{"formula": "titanite-type CaSi2O5", "xc": "r²SCAN+rVV10", "ΔHf [eV/atom]": -3.19, "lab value": "CaSi2O5 (P-1): formation enthalpy = -2483 kJ/mol (by high-temperature oxide melt calorimetry)"}
{"formula": "cubic trihafnium tetranitride", "sg": "I-43d, no. 220", "xc": "BEEF-vdW", "ΔHf [eV/atom]": -1.48}
{"formula": "apatite pentacalcium fluoride triphosphate", "xc": "PET-OMat, Reuss's bound at 300 K, on a structure that the potential relaxed and DFT didn't", "compression modulus [GPa]": 73, "lab value": "bulk modulus = 94 GPa (apatite, powder, natural mineral, isotropic compact, extrapolated from high pressure to full density, ultrasonic wave propagation)"}
{"formula": "orthorhombic NaB15", "sg": "Imma, no. 74", "xc": "r²SCAN+D3", "lattice constant a [Å]": 5.816, "lattice parameter b [Å]": 10.230, "unit-cell edge length c [Å]": 8.392, "lab value": "a = 5.847, b = 10.298, c = 8.415 Å (diffraction, on the paper's own axes)"}